DFT results

Within DFT (PBE), neutral hydrogen in an interstitial position in hexagonal GaN (under +2% of biaxial strain in the (0001) plane, 36-atom cell, Ga-rich) (remark: doubtful: it includes the strain energy of another functional's geometry) is found to have a defect formation energy of 2.83 eV.
hexagonal ZrN (P63/mmc) was studied in DFT (PBE), where its density of states within about 0.2 eV of the Fermi level equals 0.250 states/eV per atom.
A sheet of 1T-HfSe2 (P-3m1) (3 layers) was studied in PBE+D3(BJ), where its electron affinity equals 5.05 eV.
Within rev-vdW-DF2, a hafnium atom occupying a bismuth lattice site in demicheleite-(I) (BiSI) (1 in 8) is found to have a substitution energy of -1.31 eV.
Within DFT (PBEsol), a (110)-oriented surface of CsCl-type RhIn (13.5 Å film) is found to have a mean distance to the nearest neighbour of 2.716 Å, a distance between the film's outermost nuclei of 11.62 Å and a shortest distance between two atoms of 2.651 Å.
rhombohedral BaAlBTiO6 (R3) was studied in MACE-MPA-0 (machine-learned potential), where its energy of formation equals -2.97 eV/atom.
Within RPBE, monoclinic Ba3Cd2Sb4 (C2/m) is found to have a volume of 36.9 Å³/atom. In experiments on it, the volume is 34.31 Å³/atom (120 K, diffraction).
An iodine atom occupying a selenium lattice site (site 2 of 5) in monoclinic Hf3ZrSe5Te3 (Pm) (1 in 10) was studied in PBE+D3(BJ), where its substitution energy equals 0.16 eV.
A sheet of W2NbS4Se2 (Cm) (1 layer) was studied in optB88-vdW, where its work function equals 5.76 eV.
Within PET-MAD-S 1.6 (machine-learned potential), a (11-20)-oriented surface of trigonal Ga2AlSb3 (P3m1) (6.6 Å film) is found to have a surface energy of 0.62 J/m2.
A neutral germanium-site vacancy in trigonal NbGe2 (P3212) (27-atom cell) was studied in DFT (PBE), where its mean outward shift of the defect site's first shell of neighbours equals -0.031 Å and its largest shift of a host atom equals 0.178 Å.
Within DFT (PBE), a (10-10)-oriented surface of trigonal Cu2InAlO4 (P-3m1) (5.4 Å film) is found to have a surface energy of 0.52 J/m2.